YScInN3 (space group No. 107); GGA-PBE; calculated minimum direct energy gap 0.705 eV
InGaSe2 (space group R3m), sheet, 2 layers; PBE0@PBE; calculated minimum direct energy gap 2.352 eV
indium monosulfide (InS) (space group No. 194); HSE06@PBE; calculated minimum direct energy gap 1.599 eV [observed: InS (orthorhombic, Pnnm): smallest direct gap 2.58 eV (single crystal, 10 K, optical absorption)]
YLuO3(11-20) surface (space group No. 164), film thickness 3.6 Å; GGA-PBE; calculated minimum direct energy gap 2.829 eV
theta-alumina(100) surface (space group No. 12), film thickness 5.8 Å; RPBE; calculated minimum direct energy gap 4.243 eV [observed: bulk Al2O3 (R-3c): band gap 9.0 eV]
ordered Sn0.5Ge0.5Te(010) surface (space group No. 8), film thickness 8.6 Å; HSE; calculated minimum direct energy gap 0.928 eV
4H-silicon carbide(10-10) surface, H-passivated thin film, t = 8.0 Å; revPBE+D3(BJ); calculated minimum direct energy gap 2.772 eV [observed: bulk SiC (cubic, F-43m): smallest direct gap 6.0 eV (300 K)]
wurtzite BP (space group P63mc), (11-20) surface, 4.8 Å film; HSE06@PBE; calculated minimum direct energy gap 1.559 eV [observed: BP (F-43m): smallest direct gap 4.25 eV (film, photo- and electroreflectance)]
GeBi2Te4 (space group R3m), sheet, 1 layer; PBEsol0; calculated minimum direct energy gap 1.355 eV [observed: bulk GeBi2Te4 (R-3m): band gap 0.2 eV (0 K)]
HfSiC2 (space group R3m), (11-20) surface, 9.8 Å film; HSE06@PBE; calculated minimum direct energy gap 1.756 eV
LiGaO2 (space group P4/mmm); r²SCAN; calculated minimum direct energy gap 1.523 eV [observed: LiGaO2 (orthorhombic, Pna21): band gap 5.6 eV]
brookite (titanium dioxide); AM05; calculated minimum direct energy gap 2.337 eV [observed: band gap 3.0 eV (brookite)]